Calculated properties

The (001) surface of TaS2Br2 (P-1) was studied in band alignment in G0W0 (on r2SCAN's bands), where its ionization energy (G0W0) equals 6.29 eV and its EA (G0W0, most stable surface) equals 3.44 eV. Within r2SCAN+U, scaled to measurement, rhombohedral MgB2H2F6 (R-3) is found to have a Mn²⁺ luminescence energy from r2SCAN+U of 2.20 eV. Within r2SCAN+rVV10, hexagonal thorium rhodium silicide ThRh3Si2 (P6/mmm) is found to have a calculated band-gap energy of 0.00 eV. Si5Ge3 on GaAs (ε = −1.2%) with cation-first stacking was studied in PBEsol, where its strain magnitude in the barrier equals 1.23 %. GaInP2 on GaAs at +0% strain, cation first was studied in PBEsol, where its strain magnitude in the barrier equals 0.0353 %. tetragonal LaCu4Al8 intermetallic (I4/mmm) was studied in r2SCAN, where its density equals 5.02 g/cm³, its cohesive energy Ec equals 4.04 eV atom⁻¹ and its DOS(EF) equals 0.24 per eV per atom. Within our DFT code (PBEsol), Si: silicon with 2 P added and 3 Si removed, in charge state +1, structure f32047 is found to have an energy relative to the starting structure of -0.40 eV. Within HSE06+D3, YBi2O4F (R-3m) is found to have a calculated band-gap energy of 4.29 eV. An interstitial H atom (H_i) in rhombohedral Pr3Pt2 intermetallic (R-3) was studied in r2SCAN (remark: 4f moments left out), where its E_bind (single H interstitial) equals 0.94 eV, its ΔV_rel(H_i) equals -2.6 Å^3 and its change in total magnetic moment of the cell on adding one H atom equals 0.00 μ_B. tetragonal lutetium oxybromide (LuOBr) (P4/nmm) was studied in r2SCAN+rVV10, where its E_form equals -3.18 eV atom⁻¹. In experiments on SrPbO3 (Pnma), the formation enthalpy is -949.4 kJ/mol (powder, 298.15 K, isoperibol solution calorimetry in 6M HCl). orthorhombic strontium plumbate (Pnma) was studied in r2SCAN, where its E_form equals -1.93 eV atom⁻¹. Within r2SCAN, an interstitial H atom (H_i) in monoclinic Sr2Pd6Tl intermetallic (C2/m) is found to have an E_bind (single H interstitial) of 0.62 eV, a ΔV_rel(H_i) of 3.7 Å^3 and a change in total magnetic moment of the cell on adding one H atom of 0.00 μ_B. cubic iridium aluminum silicide Ir2AlSi (Fm-3m) (NM calculation) was studied in r2SCAN, where its calculated band-gap energy equals 0.00 eV. Within r2SCAN, orthorhombic silver magnesium indium telluride AgMg2InTe4 (Pmn21) is found to have a volume of 34.0 Å3/atom. Within PET-OMAD, by classical dynamics, Cu4Zn2Sc2S7 (R3m) (element: Cu, temperature: 600, vacancies: 0) (remark: an upper limit) is found to have a log10 D*(Cu) at 600 K (value or upper limit, perfect crystal, universal-potential MD) of -5.73 cm²/s. Within r2SCAN+U, a neutral missing O atom (V_O) in rhombohedral lithium lanthanum iron oxide LiLa2FeO6 (R-3) is found to have a vacancy-induced change in total magnetic moment of 2 μ_B. The (001) surface of KPd2AlBi (I4/mmm) was studied in r2SCAN+rVV10, where its work function equals 1.89 eV. Within r2SCAN, averaged at 300 K, rhombohedral indium tin fluoride InSnF3 (R-3) is found to have a mean hole effective mass mh* of 4.46 m_e. Within PBEsol line-up and work functions (HSE06 valence edge cancels), Pt on H on GaP(110) is found to have a slope parameter S of 0.45. Within our DFT code (PBE), AlGaPAs/SiGe3 (ε = −1.2%, cation-first stacking, As–Zn pairs) (remark: positive if it keeps its carrier in the second material) is found to have a valence-band offset ΔEv of 0.559 eV and a conduction-band offset ΔEc of 0.511 eV. Ru4Ga2Al2Ge (I4/mmm) was studied in a learned potential, which relaxed it where DFT didn't, where its volume of the structure optimised with an ML potential alone equals 13.48 Å3/atom, its formation energy of the structure optimised solely with a machine-learnt potential equals -0.490 eV atom⁻¹ and its energy above the hull after geometry optimization with a machine-learning force field alone equals 62 meV/atom. trigonal lead metaantimonate (PbSb2O6) (P-31m) was studied in r2SCAN, where its magnetic moment equals 0.00 Bohr magnetons per atom. Within r2SCAN ΔSCF with a full core hole, the Si dimer terminated by F on the left atom and H on the right at a strain of +2% is found to have a 2p core-level shift (CLS) of the left silicon atom of 0.99 eV and a right-atom Si 2p core level shift of 0.12 eV. Within our DFT code (PBEsol), GaN: the GaN(10−10) surface with 2 Cl and 1 H added, structure 4b3977 is found to have an energy relative to the starting structure of 0.27 eV. phosphorus-doped CdTe with a dopant concentration of 10^17 cm⁻³, grown at 700 °C with anion share 0.1 and a hydrogen partial pressure of 10^0 bar was studied in VASP (PBEsol), where its decimal logarithm of the hole number density per cubic centimetre equals 16.96, its log₁₀ of the concentration of compensating charges in cm⁻³ equals 15.34, its log10 concentration at the solubility limit (at./cm³) equals 19.23 and its solute supersaturation Δμ equals -0.565 eV. In experiments on PtHg (P4/mmm), the volume is 16.88 Å³/atom (diffraction). tetragonal PtHg intermetallic (P4/mmm) was studied in PBE, where its volume equals 18.1 Å3/atom. rhombohedral erbium nickel iodide Er2Ni2I (R-3m) was studied in r2SCAN, where its surface energy weighted by Wulff facet area fractions equals 0.58 J m⁻², its fractional area of the dominant set of symmetry-equivalent faces on the Wulff polyhedron equals 60 %, its degree of flatness of the equilibrium particle shape equals 3.31, its elongation of the Wulff shape equals 1 and its formation energy of a 5 nm nanoparticle equals -0.598 eV atom⁻¹. HgCd2Br4Cl2 (R-3m) was studied in r2SCAN+rVV10, where its volume equals 27.6 Å3/atom. Within r2SCAN, hexagonal lanthanum copper tin sulfide La3CuSnS7 (P63) is found to have a volume of 23.7 Å3/atom. tetragonal silver vanadium sulfide Ag3VS4 (I-42m) was studied in r2SCAN, where its magnetic moment equals 0.00 Bohr magnetons per atom. Within r2SCAN, cubic TiMo3 intermetallic (Pm-3n) is found to have a volume of 15.9 Å3/atom. In experiments on CuI (sphalerite, F-43m), the band gap is 3.06 eV (298 K). Within HSE06, rock-salt copper(I) iodide is found to have a calculated direct band gap of 3.13 eV.